Computed values

## AgAuSnO2 in C2/c, no. 15
r²SCAN results
remark: doubtful
harmonic mean of the directional hole effective masses: 0.455 m_0

## SrPt2Cu3 in P6/mmm, no. 191
PBEsol results
atomic volume: 16.5 Å^3/atom

## SbB3P2As2 in P3m1, no. 156, cell parameters taken from AlB3P2As2
r²SCAN results
lowest zone-centre optic mode frequency (negative when imaginary): -57.76 cm^-1

## C15 ZrCo2 in Fd-3m, no. 227, +0.8% uniaxial strain parallel to [001]
LDA results
calculated electronic band gap: 0.00 eV

## Ag3In2GaO6 in C2/m, no. 12
OFR2 results
remark: doubtful
harmonic mean of the directional hole effective masses: 0.849 m_0

## monoclinic RbCN in Cc, no. 9
PBEsol results
harmonic mean of the directional hole effective masses: 2.087 m_0
shear modulus (VRH average): 2.15 GPa
modulus of elasticity (Hill average): 5.99 GPa
frequency of the highest optical mode at Γ in the computed cell: 2117 cm^-1
νH: 0.395
polycrystalline longitudinal sound velocity: 2.283 km/s

## TaSiCSn in R3m, no. 160
AM05 results
atomic volume: 16.9 Å^3/atom

## CuGaSTe in I212121, no. 24
HSE06 results
ΔEf: -0.52 eV atom⁻¹

## LiAu2Si in Fm-3m, no. 225
r²SCAN results
ΔEf: -0.24 eV atom⁻¹

## CaAg3Si2 in P6/mmm, no. 191, cell parameters taken from CaAg3Ga2
BEEF-vdW results
calculated electronic band gap: 0.00 eV

## MgSb2 in Immm, no. 71
r2SCAN+SOC results
density of states N(E) averaged over approximately EF ± 0.2 eV: 0.362 states/eV per atom

## Au3Cu2 in Immm, no. 71
SevenNet-0 (machine-learned potential) results
remark: doubtful: it relaxed to a cell whose proportions differ from the given one's by over 8%
B0: 133 GPa

## LaRu2GeP in I4mm, no. 107, (001) plane strained biaxially by -1%
r2SCAN+D3(BJ)-ATM results
density of states N(E) averaged over approximately EF ± 0.2 eV: 0.437 states/eV per atom
strain energy per atom: 3.486 meV/atom
⟨σ∥⟩ (tension positive): -3.111 GPa

## HfSn2S4Se2 in P-3m1
BEEF-vdW results
atomic volume: 26.4 Å^3/atom

## Ba3Y4O9 in R3, no. 146
G0W0+BSE results
index of refraction at 589 nm (excitons included): 2.102

## AgY2Sc in P4/mmm
r²SCAN results
density of states N(E) averaged over approximately EF ± 0.2 eV: 1.457 states/eV per atom
⟨vF⟩: 2.367 10⁵ m/s
direction-averaged ωp: 3.342 eV
ħω_p,ab: 3.627 eV
bare c-axis plasma frequency ωp,c: 2.681 eV
product of resistivity and electron mean free path, averaged over directions: 13.18 10⁻¹⁶ Ω m²

## Cs2CaClI3 in Immm, no. 71
r²SCAN results
unit cell dimension a: 5.394 Å
lattice constant b: 6.141 Å
c-axis length: 19.67 Å
mass density: 3.680 g/cm3
mean nearest-neighbour distance: 3.217 Å
mean interatomic distance between cesium and its 9 nearest neighbouring atoms: 4.042 Å

## CuHg2ScSe4 in I-4, no. 82
r²SCAN results
remark: without LO-TO splitting
highest Γ-point phonon frequency: 275 cm^-1

## In2AlSb3 in Cmc21, no. 36
PBEsol results
remark: without LO-TO splitting
highest Γ-point phonon frequency: 301 cm^-1

## NbRuIrMo in Pmmm, no. 47
PBEsol results
ΔEf: -0.24 eV atom⁻¹

## ordered Cd0.625Hg0.375S in P3m1, no. 156, -3% biaxial strain in (0001), no Poisson relaxation
HSE06 results
calculated electronic band gap: 1.30 eV

## HfZrMoCu in F-43m, no. 216, cell parameters taken from HfZrMoIr
LDA results
density of states N(E) averaged over approximately EF ± 0.2 eV: 0.698 states/eV per atom
⟨vF⟩: 4.317 10⁵ m/s

## Zr2AgCd in P4/mmm
rev-vdW-DF2 results
density of states N(E) averaged over approximately EF ± 0.2 eV: 0.988 states/eV per atom
⟨vF⟩: 4.036 10⁵ m/s

## Nb5Pd in Cmmm, +1% biaxial strain in the (010) plane
r2SCAN+D3(BJ) results
atomic volume: 17.3 Å^3/atom

## Na3InP2 in Ibam, no. 72, -3% biaxial strain in (001), no Poisson relaxation
HSE06 results
calculated electronic band gap: 1.69 eV
measured: unstrained Na3InP2 (P21/c): band gap = 1.37 eV (powder, UV-Vis reflectance)

## YSc2GaO in P4/mmm, no. 123
r²SCAN results
c-axis resistivity–mean free path product: 13.08 10⁻¹⁶ Ω m²

## GaAl6As7 in I-4m2, no. 119
PBEsol results
ΔEf: -0.42 eV atom⁻¹

## chalcostibite CuSbS2, (001) plane strained biaxially by -2.4%
PET-OMat-S+D3(BJ) (machine-learned potential) results
remark: without LO-TO splitting
highest Γ-point phonon frequency: 365 cm^-1
measured: CuSbS2 (orthorhombic chalcostibite, Pnma): highest zone-centre phonon = 332 cm⁻¹ (film, Raman spectroscopy)

## AuO2F6 in P-1, at 1 GPa
HSE06+D3(BJ) results
calculated electronic band gap: 2.10 eV

## CuPS in Pnma
LDA results
ΔEf: -0.35 eV atom⁻¹

## zincblende NiN
BEEF-vdW results
density of states N(E) averaged over approximately EF ± 0.2 eV: 0.955 states/eV per atom
⟨vF⟩: 4.655 10⁵ m/s

## MgIn2SnAs4 in I-42m, no. 121
PBE0+SOC results
lowest zone-centre optic mode frequency (negative when imaginary): 62.69 cm^-1